First-principles data

PBEsol0 run on GeSiO4 (Pmn21) finished: calculated minimum direct band gap = 5.969 eV
PET-OMAD-S+D3(BJ) (machine-learned potential) run on AlGa₂P₃ (No. 156), on the lattice of Ga2AlAs3 finished: elastic constant C44 = 37.47 GPa
DFT (PBE) run on TaNb2TiC3 (R3m) finished: mean density of states in a window of roughly ±0.2 eV centred on EF = 0.519 states/eV per atom
r2SCAN meta-GGA run on Ag2S (Cmcm) finished: atomic volume = 20.4 Å^3/atom [lab value: Ag2S (P21/c): volume 18.95 Å³/atom (diffraction)]
DFT (PBE) run on NbW2MoSi8 (P2/m), +1% biaxial strain in the (010) plane, other dimensions held finished: mean density of states in a window of roughly ±0.4 eV centred on EF = 0.213 states/eV per atom
DFT (PBEsol) run on columbite TiO₂, +2% uniaxial strain along [010], other dimensions held (remark: doubtful) finished: effective mass of electrons = 1.93 m₀ [lab value: unstrained TiO2 (anatase, I41/amd): electron mass 1 m_e (single crystal)]
DFT (PBE) run on SnGe₄STe₄ (No. 160) (remark: doubtful: it includes the strain energy of another functional's geometry) finished: E_form = -0.19 eV atom⁻¹
r2SCAN meta-GGA run on SnSi₃ (No. 156), at 3 GPa finished: volume change = -3.651 %
DFT (PBE) run on La2RuBiO6 (Fm-3m) finished: mean density of states in a window of roughly ±0.2 eV centred on EF = 0.373 states/eV per atom, near-EF spin polarization = -86.82 %, maximum site-projected spin moment = 0.778 Bohr magnetons
DFT-LDA run on Ge₂S₂SeTe (No. 156) finished: mean density of states in a window of roughly ±0.2 eV centred on EF = 0.422 states/eV per atom
PET-MAD-S 1.6 (machine-learned potential) run on SiGe₅ (No. 4) finished: frequency of the lowest Γ-point optical mode (negative values denote imaginary frequencies) = 61.78 1/cm
r2SCAN+D3(BJ) run on Sn₂MoTaS₈ (No. 25), -0.5% biaxial strain in the (010) plane finished: atomic volume = 21.0 Å^3/atom
DFT (PBE) run on AgNi₄Co₃ (No. 10) finished: mean density of states in a window of roughly ±0.2 eV centred on EF = 1.300 states/eV per atom, near-EF spin polarization = -76.33 %, maximum site-projected spin moment = 1.855 Bohr magnetons
DFT (PBE) run on NbWSe4 (P-6m2), -1.5% uniaxial strain along [1-100] finished: mean density of states in a window of roughly ±0.2 eV centred on EF = 0.448 states/eV per atom
DFT (PBEsol) run on Zn₃S₂Se (No. 156), +2% biaxial strain in the (0001) plane, other dimensions held finished: mean NN distance = 2.366 angstrom, minimum first-shell coordination distance d_min of S = 2.333 angstrom, distance from S to its farthest first-shell neighbor = 2.380 angstrom
DFT (PBEsol) run on hexagonal CdTe (remark: without LO-TO splitting) finished: maximum zone-center phonon frequency (no LO-TO splitting) = 144 1/cm [lab value: CdTe (F-43m): highest zone-centre phonon 141 cm⁻¹ (Raman scattering)]
r2SCAN+rVV10 run on ScInN₂ (No. 156), on the lattice of YScN2 finished: mh* (harmonic average over directions) = 0.446 m₀
DFT (PBEsol) run on NbVC₂ (No. 187) finished: atomic volume = 9.9 Å^3/atom
DFT-LDA run on alpha-GaPO₄, at 16 GPa finished: total (electronic + ionic) dielectric constant = 8.7 [lab value: GaPO4 (low-temperature form, point group 32, P3121) at ambient pressure: static permittivity 6.1 (single crystal, along a, 298 K, unclamped, at 1 kHz)]
PBE+D3(BJ) run on ReMo₂WS₈ (No. 187) finished: E_form = -0.85 eV atom⁻¹
PET-OMAD-S (machine-learned potential) run on Sn₃SeTe₂ (No. 164), -2.25% biaxial strain in the (0001) plane, other dimensions held (remark: without LO-TO splitting) finished: maximum zone-center phonon frequency (no LO-TO splitting) = 146 1/cm
r2SCAN meta-GGA run on SnSi₃C₂Ge₂ (No. 6) (remark: doubtful: a label or description may not fit the structure that was computed) finished: distance from Ge to its farthest first-shell neighbor = 3.136 angstrom
DFT (PBEsol) run on AlInO₃ (No. 8) finished: E_form = -2.25 eV atom⁻¹
PBE+U run on AlCoLiF₆ (No. 163) finished: maximum site-projected spin moment = 2.820 Bohr magnetons
r2SCAN meta-GGA run on SnSi₅C₆ (No. 156) finished: mh* (harmonic average over directions) = 0.606 m₀
DFT (PBEsol) run on SnSe2, sheet, +3% biaxial strain in its plane finished: calculated minimum direct band gap = 1.119 eV
DFT (PBEsol) run on Cu4In3AlO8 (P2/m) finished: E_form = -1.38 eV atom⁻¹
DFT (PBEsol) run on Zr2GeSiO8 (P-4m2), +3% biaxial strain in the (100) plane finished: strain energy per atom = 14.34 meV/atom, direction-averaged in-plane stress σip (positive for tension) = 3.337 GPa
SevenNet-0 (machine-learned potential) run on Y3TlZnP4 (P-43m) finished: frequency of the lowest Γ-point optical mode (negative values denote imaginary frequencies) = 46.37 1/cm
EAM (force field) run on PdFe (No. 166) finished: incompressibility = 172 GPa
GFN1-xTB (tight binding) run on Ge₅Si₃ (No. 156), +1.5% biaxial strain in the (0001) plane finished: atomic volume = 23.9 Å^3/atom
CHGNet 0.3.0 (machine-learned potential) run on AlFeLa₂O₆ (No. 123) finished: atomic volume = 11.7 Å^3/atom